First-principles data

indium(III) telluride (In2Te3) (space group Imm2) by PBE+D3(BJ) → cell volume per atom 36 Å³ per atom; vs expt.: In2Te3 (F-43m): volume 35.18 Å³/atom (diffraction)
ZrTa3Si4 (space group Cmc2_1) by r2SCAN meta-GGA → electronic DOS in a window of about ±0.4 eV centered on the Fermi energy 0.470 states/eV per atom
LiO3Cl (space group Pnma) by GGA-PBEsol → density 2.518 g/cm3, average distance from each atom to its closest neighbor 1.607 Å; vs expt.: LiO3Cl (phase not stated): density 2.631 g/cm³ (293 K)
CdHgS2 (space group P3m1), biaxial ε∥ = +1.6%, (10-10) plane by Stillinger-Weber (force field) → softest optical mode frequency at q = 0 (negative if unstable) 73.39 1/cm
CrCS (space group Pmn2_1), -1.5% [001] uniaxial strain, lateral dimensions fixed by GGA-PBEsol → electronic DOS in a window of about ±0.2 eV centered on the Fermi energy 0.622 states/eV per atom, strain energy 3.262 meV atom⁻¹, uniaxial stress (tension positive) -6.310 GPa
RuCoNiSi6 (space group P3m1), +2.25% shear strain between [0001] and [1-100] by GGA-PBEsol → electronic DOS in a window of about ±0.2 eV centered on the Fermi energy 0.363 states/eV per atom, strain energy 1.210 meV atom⁻¹, shear component of the stress tensor 1.365 GPa
molybdenum monocarbide (MoC) (space group F-43m) by PET-OMat-S (machine-learned potential) → cell volume per atom 13 Å³ per atom
YScGa2N4 (space group R-3m) by WC → hole eff. mass (directional harmonic avg.) 0.672 m_e
TaNb2N3 (space group Cm), biaxial ε∥ = +1.5%, (001) plane by GGA-PBE → strain energy 9.653 meV atom⁻¹, mean in-plane stress σ∥ (positive = tensile) 9.437 GPa
Hf3Ti3Al6C10 (space group P-3m1) by GGA-PBE → electronic DOS in a window of about ±0.4 eV centered on the Fermi energy 0.116 states/eV per atom
GaAlBN3 (space group P3m1), pressurized to 10 GPa by GGA-PBEsol → hole eff. mass (directional harmonic avg.) 0.584 m_e
CaGd2O4 (space group Fd-3m) by PBE+U → formation energy from the elements -3.7 eV atom⁻¹